Simulation summary

| compound | space group | system | theory | remark | result | measured |
|---|---|---|---|---|---|---|
| GaAlB2N4 | P3m1 | Si substituting for Ga, 1 in 4 | GGA-PBEsol | - | calculated width of the largest electronic gap close to E_F 3.682 eV; calculated ε(lowest unoccupied) − ε(highest occupied) 0.000 eV | - |
| (111)-oriented L12 Au3Cu surface | - | 6.9 Å thick film | CHGNet 0.3.0 (machine-learned potential) | - | surface energy γ 0.4 J/m^2 | - |
| Pb2SSe | - | sheet | HSE | doubtful | VBM depth below vacuum 4.6 eV | - |
| TiO2(B) | C2/m | (001) surface, 18.8 Å film | GGA-PBEsol | - | VBM depth below vacuum 7.0 eV | TiO2 (P42/mnm): ionisation energy = 7.57 eV (single crystal, (001) face, UPS work function plus XPS valence-band edge) |
| (100)-oriented CaPd2As2 surface | I4/mmm, no. 139 | 8.6 Å thick film | r²SCAN | - | E_vac − E_F 4.2 eV | - |
| Mg6CdZnO8 | P2/m | neutral Mg vacancy (site 4 of 4), 32-atom cell | WC | - | calculated width of the largest electronic gap close to E_F 2.621 eV; calculated ε(lowest unoccupied) − ε(highest occupied) 0.000 eV | - |
| Ca3ZnF8 | Pm-3m, no. 221 | - | revPBE | - | formation energy -3.7 eV atom⁻¹ | - |
| hcp Cu | P63/mmc | (10-10) surface, 10.9 Å film | r²SCAN | - | density of states within about 0.2 eV of the Fermi energy 0.340 states/eV per atom | - |
| rhombohedral BaTiO3 | R3m | Sb substituting for Ti, 1 in 7 | r²SCAN | doubtful: it includes the strain energy of another functional's geometry | ΔE_sub 6.1 eV | - |
| SrHfC3N6 | R3, no. 146 | La_Sr center, 1 out of 4 | GGA-PBE | - | net magnetic moment of the simulation cell (spin only) 1 μ_B; largest single-site spin moment (m_max) 0.155 μ_B | - |
| AlGa3N2As2 | Fmm2, no. 42 | - | GGA-PBEsol | - | ΔE_mix vs. P-4m2 Ga2NAs and P-4m2 Al2NAs -1.762 meV/atom | - |
| Y4HfTi2SnO14 | C2/m | - | r²SCAN | - | calculated density 5.969 g cm⁻³; average nearest-neighbor distance 2.049 angstrom; unit-cell parameter a 12.56 angstrom; lattice parameter b 7.263 angstrom; c-axis length 7.255 angstrom; interaxial angle β in the conventional cell 125.1 degrees | - |
| (001)-oriented MnP-type NiGe surface | - | 11.5 Å thick film | GGA-PBEsol | - | E_vac − E_F 4.5 eV | - |
| BiSb3Se4Te2 | - | 2D sheet | HSE | - | VBM depth below vacuum 6.0 eV | - |
| Pd2GeSi | Pmn2_1, no. 31 | - | GGA-PBE | - | V/N 16 Å^3/atom | - |
| rutile CrO2 | P42/mnm | (001) surface, 7.3 Å film | GGA-PBE | - | magnetic moment per atom 0.7 μ_B/atom | - |